Co3Si (cobalt silicide) (P6_3/mmc, #194), Ru replacing Si, 1 in every 6 substituted / r2SCAN+SOC / electronic density of states near the Fermi level (within about 0.4 eV) 1.170 states/eV per atom
Hf-Ru-Al compound Hf6RuAl2 (P-62m, #189), neutral Ru-on-Hf antisite defect (13-fold site), supercell size: 27 atoms, reference: pure elements / MS-PBEl (remark: doubtful: it includes the strain energy of another functional's geometry) / ΔEf 0.4 eV
ScZr5N6 (scandium zirconium nitride) (C2/m, #12), O replacing N (site 1 of 2), 1 in every 18 substituted / LDA (remark: doubtful: it includes the strain energy of another functional's geometry) / substitution energy E_sub -1.4 eV
SrCo2Sb2 (I4/mmm), (101) surface, 8.0 Å film / r2SCAN+rVV10 / surface energy 0.9 J m⁻²
Cu2MgSiS4 (I-42m, #121), (100)-oriented surface, 5.4 Å thick film / PET-OMAD-S (machine-learned potential) / surface energy 0.9 J m⁻²
Zr-Mn-In compound ZrMn4In (F-43m, #216) / PBEsol+DMFT / max. long-lived d moment (PM state) 1.054 Bohr magnetons / maximum short-time (τ = 0) d-shell moment 2.286 Bohr magnetons
CV2 (P-3m1, #164) / r2SCAN / cell volume per atom 11 Å^3/atom [measured: CV2 (Pbcn): volume = 10.99 Å³/atom (diffraction)]
HfPdCu (I4mm) / PET-OMat-S (machine-learned potential) / E_form -0.6 eV atom⁻¹